PBE run on Ni2Ag3, (100) film, about 8 Å thick, with Au for the outermost Ag finished: total magnetic moment per atom = 0.10 μ_B/atom
PBEsol+U run on orthorhombic NbO4Ti [F222, No. 22] finished: total magnetic moment per atom = 0.12 μ_B/atom
PBE run on PtNi3 [C2/m] finished: total magnetic moment per atom = 0.60 μ_B/atom; vs expt.: Ni0.75Pt0.25 (alloy): saturation moment per atom 0.44 μB
HSE06 run on perovskite O3TiY finished: total magnetic moment per atom = 0.20 μ_B/atom; vs expt.: saturation moment per atom 0.16 μB (orthorhombic GdFeO3-type perovskite, single crystal, magnetometry)